DFT-r2SCAN run on Cu₃In in Pm-3m, #221 finished: volume = 14 Å^3/atom
DFT-PBEsol run on Y6PdPtZn4 in Pmmm, 1 + 1 superlattice finished: ΔHf = -0.6 eV per atom
SOGGA run on CaO₆SrTi₂ in P4/mmm, #123, periodic 2/2 multilayer finished: photon energy at which the absorption coefficient reaches 10 μm⁻¹ = 2.668 eV, reflectance at 589 nm = 23.34 %, real part of the complex refractive index at 589 nm = 2.869, 589 nm extinction coefficient = 0.004, real part of the complex refractive index at 193 nm = 2.071, 193 nm extinction coefficient = 1.046
PET-MAD-S 1.6 (machine-learned potential) run on Hf₂Mg in R-3m, #166 finished: GH = 33.57 GPa, E_Hill = 86.65 GPa, elastic stiffness constant C11 = 126.5 GPa, elastic stiffness constant C12 = 53.32 GPa, elastic stiffness constant C13 = 28.71 GPa, elastic stiffness constant C33 = 146.4 GPa
SevenNet-0 (machine-learned potential) run on C₄Fe₂LaY in P1, #1, periodic 2/2 multilayer finished: ΔHf = -0.3 eV per atom
SevenNet-l3i5 (machine-learned potential) run on TaZn2Tl in P4/mmm finished: ΔHf = 0.2 eV per atom
DFT-PBEsol run on STi in P-6m2, #187 finished: DOS within ~0.4 eV of EF = 0.324 states/eV per atom
r2SCAN+D3(BJ) run on Ga₂SeTe, two-dimensional (2D) nanosheet, bilayer, 180° twist, Se above a hollow site finished: calculated Eg = 1.4 eV
MACE-MPA-0 (machine-learned potential) run on Fe6ScAlN in P4/mmm, 2 + 2 superlattice finished: elastic stiffness constant C44 = 71.64 GPa, Poisson's ratio (Voigt–Reuss–Hill average) = 0.359, longitudinal sound velocity vl (polycrystalline) = 5.750 km s⁻¹, transverse wave speed cT in a polycrystalline solid = 2.699 km s⁻¹, Debye characteristic temperature from elastic data = 399.8 K
DFT-PBEsol run on BaPt2BiSb in P21/m finished: volume = 25 Å^3/atom
DFT-r2SCAN run on NbPt₂Si₂Ti in P2₁/c, #14, periodic 2/2 multilayer (remark: doubtful: the average over energy may be far from the value at the Fermi level itself, and can even change the other way) finished: DOS within ~0.4 eV of EF = 0.507 states/eV per atom
r2SCAN+rVV10 run on Ge₂SSeSn₂Te₂ in Pm, #6 finished: unit cell dimension a = 4.732 Å, b lattice parameter = 4.061 Å, c-axis length = 11.32 Å, mass density = 5.718 g cm⁻³, mean nearest-neighbour (NN) spacing = 2.672 Å, conventional-cell β = 90.25 deg
vdW-DF3-opt1 run on In₂SSe in P2/m, #10, periodic 1/1 multilayer (remark: doubtful: it relaxed to a cell whose proportions differ from the given one's by over 8%) finished: volume = 25 Å^3/atom
B1WC run on CsS₂Tb in R-3m, #166 (remark: doubtful: the k-points may have missed a band edge, or a crossing of bands) finished: calculated Eg = 3.0 eV
PET-OMat-S (machine-learned potential) run on AuCaCoGe₂ in I-4m2, #119 finished: bulk modulus B0 = 78 GPa
MS-PBEl run on CeS2 in Fm-3m finished: calculated Eg = 1.0 eV
PET-OMat-S (machine-learned potential) run on AuB2 in P6/mmm finished: volume = 11 Å^3/atom [experimental value: volume 10.02 Å³/atom (diffraction)]
mBEEF run on NaS₂Ti in P-3m1, #164 (remark: doubtful: it includes the strain energy of another functional's geometry) finished: ΔHf = -1.5 eV per atom
PET-OMat-S (machine-learned potential) run on CoNiW₈ in P4/m, #83, periodic 1/1 multilayer finished: volume = 15 Å^3/atom
DFT-PBEsol run on As₂Au₃CsRb₂ in R-3m, #166 finished: ΔHf = -0.5 eV per atom
DFT-PBEsol run on Co₂NbTa₂Ti₂W in P-4m2, #115, periodic 1/1 multilayer finished: bulk modulus B0 = 205 GPa
optB88-vdW run on GeHfRu in P-6m2, #187 finished: volume = 17 Å^3/atom
PBEsol+DMFT run on Ca₄Co₃Ir₃Pb₂ in R-3m, #166, periodic 2/2 multilayer (remark: doubtful: the cells may differ in a second way, such as a distortion that only some of them made, so their differences needn't come from the stated change) finished: largest paramagnetic-state d-shell local moment at long times = 0.643 μ_B, mass enhancement m*/m = 1.693
DFT-HSE06 run on Fe₂SeSi in Cmcm, #63 finished: net magnetization = 1.3 μB/atom